Simulation summary

Crystal	Space group	System	Functional	Average volume per atom [Å³/atom]	experiment
AlWCN	P3m1	-	PET-OMAD-S (machine-learned potential)	11.7	-
KAg2PS4	I-42m	at 2 GPa	GGA-PBEsol	20.9	KAg2PS4 (I-42m) at ambient pressure: volume = 22.56 Å³/atom (diffraction)
alpha-CsPbBr3	-	-	GGA-PBE	43.4	volume = 40.45 Å³/atom (diffraction)
AgBiPI	R3m	-	r2SCAN+D4	26.8	-
clinopyroxene MgGeO3	C2/c	at 3 GPa	rigid-ion Morse (force field)	11.0	MgGeO3 (C2/c) at ambient pressure: volume = 10.88 Å³/atom (293 K, diffraction)
MgMn3V4O12	Im-3	-	MACE-MPA-0 (machine-learned potential)	10.5	-
ferroelectric orthorhombic ZrO2	-	-1% biaxial strain in the (001) plane	GGA-PBEsol	11.1	unstrained ZrO2 (Pca21): volume = 11.28 Å³/atom (diffraction)
LaYTi2O6	P-3m1	-	GGA-PBE	13.7	-
Fe2PtPd2Ni3	Pmm2	-	GGA-PBE	13.0	-
Cd4SSeTe2	Pm	at 4 GPa	r2SCAN+D3(BJ)	28.4	-
α-MoTe2	-	+1.2% uniaxial strain along [1-100]	vdW-DF-cx	25.3	unstrained MoTe2 (P63/mmc): volume = 24.96 Å³/atom (diffraction)
face-centered cubic Nb	-	-	PW91	18.7	Nb (Im-3m): volume = 18.07 Å³/atom (diffraction)
InGa3Al2As6	C2	-	PET-OMat-S+D3(BJ) (machine-learned potential)	23.7	-
HfNbC2	P4/mmm	+3% biaxial strain in the (001) plane	GGA-PBE	12.3	-
Cu	-	at 5 GPa	MEAM (force field)	11.4	Cu (Fm-3m) at ambient pressure: volume = 11.50 Å³/atom (diffraction)
ordered CdTe0.5Se0.5	Cm	+3% uniaxial strain along [010]	vdW-DF-cx	31.1	-
PdNi2	P-3m1	-	GGA-PBEsol	12.0	-
CeTi2Ge2Sb	P4mm	-	GGA-PBE	21.7	-
AlN	-	-	PET-OMat-S (machine-learned potential)	10.6	volume = 10.43 Å³/atom (diffraction)
ScGeSe2I	I-4m2	-	SevenNet-l3i5 (machine-learned potential)	31.4	-
Ga2SbBr	P-6m2	-	LDA	28.0	-
CdAs2	I4122	+3% biaxial strain in the (001) plane	r²SCAN	26.3	-
CoMnBO4	P21/c	-	PBE+U	10.1	-
antifluorite Mg2Sn	Fm-3m	-	LAK	26.6	volume = 25.73 Å³/atom (diffraction)